Crystal  Space group  Case  measured  Method  Remark  Highest phonon wavenumber at q = 0 (without LO–TO splitting) [cm⁻¹]
Ti2TaMoCo8  P3m1  -  -  PET-OMat-S (machine-learned potential)  without LO-TO splitting  370
rhombohedral In₃GaAs₄  R3m  -  -  MACE-MPA-0 (machine-learned potential)  without LO-TO splitting  233
HfSiC2  P63mc  -  -  DFT (r2SCAN)  without LO-TO splitting  857
tetragonal lanthanum copper oxysulfide  P4/nmm  -  -  AM05  without LO-TO splitting  464
Sn2Ge3Si3  P3m1  -  -  DFT (LDA)  without LO-TO splitting  437
monoclinic Au₃Ag₄In₅  Cm  -  -  SevenNet-0 (machine-learned potential)  without LO-TO splitting  161
wurtzite aluminium antimonide  -  -  AlSb (F-43m): highest zone-centre phonon = 319 cm⁻¹ (infrared reststrahlen reflectivity)  DFT-PBE  without LO-TO splitting  311
B4 zinc monoxide  -  -  highest zone-centre phonon = 552 cm⁻¹ (the silent B1 mode, at 10 K, by inelastic neutron scattering, on a single crystal)  DFT-PBEsol  without LO-TO splitting  530
rhombohedral zinc silicon nitride  R3m  ε_biax = -1% in the (0001) plane  -  DFT-PBE  without LO-TO splitting  996
InGaN2  P3m1  -  -  DFT (LDA)  without LO-TO splitting  666
rhombohedral MgCdTe₂  R3m  -  -  BLYP  without LO-TO splitting  236
SnGe3Si12  Cm  -  -  PET-MAD-S 1.6 (machine-learned potential)  without LO-TO splitting  494
CuPt-ordered InGaSb₂  R3m  at p = 2 GPa  -  DFT (LDA)  without LO-TO splitting  227
monoclinic CoRuGeSi  P2₁  -  -  PET-OMat-S (machine-learned potential)  without LO-TO splitting  422
rock-salt rubidium hydride  Fm3̄m  ε_biax = +0.75% in the (001) plane  -  DFT-PBEsol  without LO-TO splitting  450
tetragonal GaAl₂  I4/mmm  -  -  DFT-PBE  without LO-TO splitting  272